We ran r²SCAN+rVV10 on wurtzite-structure AlN containing 33.3 at.% magnesium and 16.7 at.% vanadium relative to total cations (zero pressure, one Al₂₄Mg₁₆V₈N₄₈ SQS) (remark: not checked against measurements) and found that its lattice constant a is 3.212 Å and its lattice constant c is 5.014 Å. We ran r²SCAN+rVV10 on Sc,F-codoped polar orthorhombic Hf₀.₅Zr₀.₅O₂ (Pca2₁) with Sc on 6.25% of cation sites and F on 3.12% of anion sites (zero pressure, one Hf₁₅Zr₁₅Sc₂O₆₂F₂ SQS) (remark: not checked against measurements) and found that its lattice constant a is 5.247 Å, its lattice constant b is 5.038 Å and its lattice constant c is 5.068 Å. We ran hybrid DFT (HSE06) on wurtzite-structure GaN containing 25 at.% magnesium and 25 at.% hafnium relative to total cations (zero pressure, one Ga₂₄Mg₁₂Hf₁₂N₄₈ SQS) (remark: not checked against measurements) and found that its lattice constant a is 3.347 Å and its lattice constant c is 5.194 Å. When anatase-phase TiO₂ in which zirconium replaces 1 of the titanium atoms in 8 formula units ((001) film at +2% biaxial strain, space group P2, the ideal anatase cell's axes a ≤ b) is calculated with DFT (LDA) (remark: not checked against measurements), the lattice constant a is 3.844 Å, the lattice constant b is 3.844 Å, the lattice constant c is 9.368 Å, the volume per formula unit is 34.60 Å³ and the largest deviation of a cell angle from 90° is 0.2 degrees. When wurtzite-structure AlN containing 16.7 at.% lithium and 16.7 at.% vanadium relative to total cations (zero pressure, one Al₃₂Li₈V₈N₄₈ SQS) is calculated with DFT-PBEsol (remark: not checked against measurements), the lattice constant a is 3.161 Å and the lattice constant c is 4.928 Å. When a periodic stack of TiO₂ and SiO₂ (001) layers sharing one rutile lattice (alternating 7 and 1 cation layers, zero stress, space group C2/m, ideal rutile axes with a ≤ b) is calculated with DFT (LDA) (remark: not checked against measurements), the lattice constant a is 4.505 Å, the lattice constant b is 4.505 Å, the lattice constant c is 2.895 Å, the volume per formula unit is 29.37 Å³ and the largest deviation of a cell angle from 90° is 0.1 degrees. We ran r²SCAN+rVV10 on wurtzite GaN with La on 25% of the cation sites (stress-free, one quasi-random Ga36La12N48 cell) (remark: not checked against measurements) and found that its lattice constant a is 3.375 Å and its lattice constant c is 5.410 Å. When planar-constrained hexagonal h-GaN with 4.17% of the cations replaced by Li and 8.33% by Zr (zero pressure, one Ga₄₂Zr₄Li₂N₄₈ SQS) is calculated with DFT (r2SCAN) (remark: not checked against measurements), the lattice constant a is 3.346 Å and the lattice constant c is 4.725 Å. We ran DFT (r2SCAN) on polar orthorhombic (Pca21) Hf₀.₅Zr₀.₅O₂ with In on 12.5% of the cation sites and Nb on 12.5% of the cation sites (zero pressure, one Hf₁₂Zr₁₂In₄Nb₄O₆₄ SQS) (remark: not checked against measurements) and found that its lattice constant a is 5.278 Å, its lattice constant b is 5.036 Å and its lattice constant c is 5.079 Å. We ran DFT (LDA) on Mg/O co-substituted zinc-blende Al₀.₇₅Sc₀.₂₅N with cation-site Mg and anion-site O fractions of 4.17% and 4.17% respectively (zero pressure, one Al₃₄Sc₁₂Mg₂N₄₆O₂ SQS) (remark: not checked against measurements) and found that its lattice constant a is 4.467 Å. We ran DFT (r2SCAN) on NbNiP₂ (Pnma, No. 62) (cell setting with b < a < c) and found that its lattice constant a is 5.391 Å, its lattice constant b is 3.340 Å and its lattice constant c is 12.187 Å. In the lab, it shows a = 5.415, b = 3.348, c = 12.162 Å (diffraction, on the paper's own axes). We ran DFT-PBEsol on Ca-doped polar orthorhombic Hf₀.₅Zr₀.₅O₂ (Pca2₁) with Ca on 3.12% of cation sites and charge-compensating vacancies on 1.56% of O sites ((111) layer biaxially strained by 0%, one Zr₁₆Hf₁₅CaO₆₃ quasirandom cell, no configurational averaging) (remark: not checked against measurements) and found that its lattice constant a is 5.243 Å, its lattice constant b is 5.044 Å and its lattice constant c is 5.076 Å. When S-doped wurtzite ZnO (4.17% anion substitution) (unstrained Zn₄₈O₄₆S₂ supercell) is calculated with hybrid DFT (HSE06) (remark: not checked against measurements), the lattice constant a is 3.272 Å and the lattice constant c is 5.260 Å. We ran r²SCAN+rVV10 on ferroelectric orthorhombic (Pca2_1) ZrO₂ with 1.56% uncompensated oxygen vacancies (per O site) (+2% biaxially strained (111) film, modeled with a cell of Zr₃₂O₆₃) (remark: not checked against measurements) and found that its lattice constant a is 5.315 Å, its lattice constant b is 5.105 Å and its lattice constant c is 5.109 Å. We ran DFT-PBEsol on wurtzite-type Al₀.₆₇Sc₀.₃₃N with yttrium substituted on 2.08% of the cation sites (zero pressure, one Al₃₁Sc₁₆YN₄₈ SQS) (remark: not checked against measurements) and found that its lattice constant a is 3.284 Å and its lattice constant c is 4.977 Å. When rock salt GaN with Zn on 33.3% of the cation sites and Nb on 16.7% of the cation sites (stress-free, one quasi-random Ga24Zn16Nb8N48 cell) is calculated with r²SCAN+rVV10 (remark: not checked against measurements), the lattice constant a is 4.304 Å. We ran DFT (LDA) on layered hexagonal (held flat) GaN with Y on 16.7% of the cation sites (clamped to the wurtzite phase's (0001) plane at +1% biaxial strain, one quasi-random Ga40Y8N48 cell) (remark: not checked against measurements) and found that its lattice constant a is 3.290 Å and its lattice constant c is 4.944 Å. When wurtzite-structure Al₀.₇₅Sc₀.₂₅N containing 2.08 at.% calcium and 2.08 at.% zirconium relative to total cations (zero pressure, one Al₃₄Sc₁₂ZrCaN₄₈ SQS) is calculated with DFT (LDA) (remark: not checked against measurements), the lattice constant a is 3.226 Å and the lattice constant c is 4.960 Å. We ran DFT (LDA) on TiO₂ (anatase, 8 f.u.) with Ga on 2 of the Ti sites and Cl on 2 of the O sites (lowest-energy config. found, stress σ = 0, s.g. P21, ideal anatase axes a ≤ b) (remark: not checked against measurements; the anatase cell is probably only metastable) and found that its lattice constant a is 3.766 Å, its lattice constant b is 3.766 Å, its lattice constant c is 10.439 Å, its volume per formula unit is 36.91 Å³ and its largest deviation of a cell angle from 90° is 2.9 degrees. When hexagonal layered AlN with the atomic layers fixed flat (in-plane lattice fixed to that of wurtzite (0001) at -2% biaxial strain) is calculated with r²SCAN+rVV10 (remark: not checked against measurements), the lattice constant a is 3.042 Å and the lattice constant c is 4.504 Å. We ran DFT (r2SCAN) on polar orthorhombic (Pca21) ZrO₂ with In on 3.12% of the cation sites and Nb on 3.12% of the cation sites (zero pressure, one Zr₃₀InNbO₆₄ SQS) (remark: not checked against measurements) and found that its lattice constant a is 5.287 Å, its lattice constant b is 5.068 Å and its lattice constant c is 5.096 Å. When Y,F-codoped polar orthorhombic ZrO₂ (Pca2₁) with Y on 12.5% of cation sites and F on 6.25% of anion sites (zero pressure, one Zr₂₈Y₄O₆₀F₄ SQS) is calculated with DFT-PBEsol (remark: not checked against measurements), the lattice constant a is 5.282 Å, the lattice constant b is 5.090 Å and the lattice constant c is 5.125 Å. We ran r²SCAN+rVV10 on rock salt GaN with Zn on 2.08% of the cation sites and O on 2.08% of the anion sites (stress-free, one quasi-random Ga47ZnN47O cell) (remark: not checked against measurements) and found that its lattice constant a is 4.212 Å. When wurtzite-structure Al₀.₆₇Sc₀.₃₃N containing 2.08 at.% magnesium and 2.08 at.% hafnium relative to total cations (zero pressure, one Al₃₀Sc₁₆HfMgN₄₈ SQS) is calculated with DFT (r2SCAN) (remark: not checked against measurements), the lattice constant a is 3.282 Å and the lattice constant c is 5.014 Å.